compound & symmetry & system & functional & remark & result & measured \\
\hline
D03 Fe$_3$Ge & - & - & MACE-MPA-0 (machine-learned potential) & - & average volume per atom 12.0 Å^3/atom & Fe3Ge (P63/mmc): volume 12.21 Å³/atom (diffraction) \\
TiMn2Se6 & P-3m1 & at 4 GPa & LDA & - & magnetization M 0.61 μ_B/atom & - \\
orthorhombic Cr$_2$TaNbC$_4$ & Imma & Imma-ordered, unlike-pair fraction 46% & HISS & doubtful: it includes the strain energy of another functional's geometry & E − E(P2/m ordering) 20.84 meV atom⁻¹ & - \\
AlB2-type CrB2 & P6/mmm & +3% biaxial strain in the (0001) plane, other dimensions held & PBEsol & - & theoretical energy band gap 0.00 eV & unstrained CrB2 (P6/mmm): band gap 0 eV (a metal, no gap) \\